compound; space group; expt.; theory; remark; volume [Å³/atom]
tetragonal CaNiRuGe2; I-4m2; -; PBEsol; -; 17
orthorhombic Zr3WN6; Cmc21; -; PBEsol; -; 12
tetragonal MnFeAl2; I-4m2; -; MACE-MPA-0 (machine-learned potential); -; 13
tetragonal Cu10Zn8InSn; I4/mmm; -; MACE-MPA-0 (machine-learned potential); -; 14
tetragonal Ba2SeH2; I4/mmm; -; PBEsol; -; 23
tetragonal WFe2Pt3; P4/mmm; -; r2SCAN; -; 14
BaPt2In; P63/mmc; -; PBEsol; -; 25
Sc4N2Se3; C2/m; -; PBEsol; -; 19
rhombohedral Y2InP; R-3m; -; r2SCAN+SOC; -; 26
triclinic AlGaTe5; P1; -; r2SCAN+D3(BJ); -; 32
orthorhombic Ir4CoRu4; Imm2; -; PBEsol; -; 13
CoSn2; I4/mcm; volume 18.42 Å³/atom (diffraction); PET-OMat-S (machine-learned potential); -; 19
orthorhombic Y2Sc6Sb3As5; Imm2; -; PBEsol; -; 23
monoclinic MnPdTe4; C2/m; -; r2SCAN; doubtful; 26
rhombohedral La2O3 (lanthanum oxide); R-3c; La2O3 (Ia-3): volume 18.62 Å³/atom (diffraction); revTPSS; -; 18
hexagonal Hf3RhCo2Al3; P-62m; -; r2SCAN+rVV10; -; 16